Simulation summary

ordered Zn0.5Hg0.5S (I-42d) by PBEsol => elastic constant C33 85.49 GPa, elastic constant C44 34.06 GPa, highest zone-centre vibration of the computed cell 318.6 cm⁻¹, Poisson's ratio (Hill average) 0.344, longitudinal speed of sound in a polycrystal 4.033 km/s, transverse speed of sound in a polycrystal 1.966 km/s
IrTi2Si2 (Immm) by r2SCAN => electron-phonon coupling constant λ 0.688, electrons' mean free path at 300 K 2.641 nm
Al3Co4Ti (I4/mmm) by PET-OMat-S (machine-learned potential) (remark: without LO-TO splitting) => highest zone-center phonon 376 cm-1
In3Ti4 (P6/mmm) by HSE03 (remark: without LO-TO splitting) => highest zone-center phonon 275 cm-1
ordered Ga0.75Al0.25As (P-4m2) by PBEsol => lowest optical phonon at the zone centre (negative if imaginary) 65.65 cm⁻¹, mean lattice thermal conductivity at 300 K 30.07 W/(m K), lattice thermal conductivity across the c axis at 300 K 31.62 W/(m K), lattice thermal conductivity along the c axis at 300 K 26.96 W/(m K), mean lattice thermal conductivity at 300 K with a single isotope of each element 30.48 W/(m K)
ordered In0.25Ga0.75N (Amm2), (001) biaxial strain, ε = +1% by HSE06 => theoretical band gap 1.9 eV [experiment: In0.25Ga0.75N (alloy, P63mc): band gap 2.55 eV (film, 105 nm, 295 K, optical transmission)]
Sn5SSeTe3 (Cm) by PET-MAD-S 1.6 (machine-learned potential) => volume 30 Å³/atom
NiV2 (Fmmm), (010) biaxial strain, ε = +2% by MEAM (force field) (remark: doubtful: it relaxed to a cell whose proportions differ from the given one's by over 8%) => volume 13 Å³/atom
ordered Ta0.5Nb0.5Mo5 (C2/m) by r2SCAN => volume 16 Å³/atom
Ga2ZnSiAs4 (I-42m), +2% (100) biaxial strain, out-of-plane dimension fixed by HISS => lowest optical phonon at the zone centre (negative if imaginary) 90.73 cm⁻¹
Al2GaAs3 (P3m1), (11-20) biaxial strain, ε = +2.4% by GFN1-xTB (tight binding) => volume 23 Å³/atom
HfLi2RbCsSe4 (P2) by PBEsol => formation energy -1.3 eV/atom
YFI2 (P63/mmc) by LDA (remark: without LO-TO splitting) => highest zone-center phonon 307 cm-1
alpha-Bi2O3 (P21/c), +1.6% biaxial strain in the (001) plane, other dimensions held by GW (G0W0@PBEsol) => theoretical band gap 3.1 eV [experiment: unstrained Bi2O3 (α, monoclinic, P21/c): band gap 2.8 eV]
InAlLi2SeS3 (P1) by PET-OMat-S (machine-learned potential) => shear modulus (Hill average) 19.31 GPa, Young's modulus (Hill average) 49.70 GPa, highest zone-centre vibration of the computed cell 413.2 cm⁻¹, energy of mixing from Li2Al2SeS3 and Li2In2SeS3 in the C2 structure -0.854 meV/atom, Poisson's ratio (Hill average) 0.287, longitudinal speed of sound in a polycrystal 4.604 km/s
GaV2C (R-3m) by optB86b-vdW => formation energy -0.5 eV/atom